Simulation summary

Q: What does DFT-PBEsol give for Ca2RuO4 in Cmce (+1.5% uniaxial strain along [010], other dimensions held)?
A: The density of states within about 0.4 eV of the Fermi energy is 0.424 states/eV per atom, the spin polarization P close to the Fermi level is -11.33 %, the highest spin moment of any atom is 0.876 Bohr magnetons, the strain energy is 1.467 meV/atom and the σ (uniaxial, tension positive) is 2.968 GPa.
In experiments on unstrained Ca2RuO4 (S-Pbca (insulating)), the ordered moment is 1.3 μB (for Ru, neutron powder diffraction).

Task: estimate the rVV10 result for Sn4C9Si3 in P3m1 (under 6 GPa pressure).
Answer: density of states within about 0.4 eV of the Fermi energy 0.165 states/eV per atom

Q: What does DFT-PBE give for Ta8C5 in R-3m (under uniaxial strain of +1.5% in the [0001] direction)?
A: The density of states within about 0.4 eV of the Fermi energy is 0.432 states/eV per atom, the strain energy is 2.807 meV/atom and the σ (uniaxial, tension positive) is 4.774 GPa.

Task: estimate the revPBE result for Hf3Nb2WN6 in Cmmm.
Answer: density of states within about 0.4 eV of the Fermi energy 0.436 states/eV per atom

Q: What does SCAN give for Ni3B in Pnma (at 6 GPa)?
A: The density of states within about 0.4 eV of the Fermi energy is 0.816 states/eV per atom.

Task: estimate the DFT-PBE result for NbSi3C2Ge2 in P3m1.
Answer: density of states within about 0.4 eV of the Fermi energy 0.385 states/eV per atom

Q: What does r2SCAN+D3(BJ) give for TaWMo2Se8 in Pmm2 (+2.25% biaxial strain in the (010) plane, other dimensions held)?
A: The density of states within about 0.4 eV of the Fermi energy is 0.223 states/eV per atom, the strain energy is 14.03 meV/atom and the half-trace of the in-plane stress tensor (compression negative) is 4.725 GPa.

Task: estimate the vdW-DF-cx result for NbMo3S4Se4 in Pm.
Answer: density of states within about 0.4 eV of the Fermi energy 0.243 states/eV per atom

Q: What does revPBE give for VCo2NiSi2 in P21/m (under uniaxial strain of +0.5% in the [001] direction)?
A: The density of states within about 0.4 eV of the Fermi energy is 0.867 states/eV per atom.

Task: estimate the DFT (LDA) result for TaRu2IrO8 in Imm2 (under 10 GPa pressure).
Answer: density of states within about 0.4 eV of the Fermi energy 0.472 states/eV per atom

Q: What does WC give for Co3Bi2S2 in C2/m?
A: The density of states within about 0.4 eV of the Fermi energy is 0.706 states/eV per atom, the spin polarization P close to the Fermi level is -12.66 % and the highest spin moment of any atom is 0.422 Bohr magnetons.

Task: estimate the DFT (r2SCAN) result for Au2HgSn in P-6m2 (under 0.5 GPa pressure).
Answer: density of states within about 0.4 eV of the Fermi energy 0.331 states/eV per atom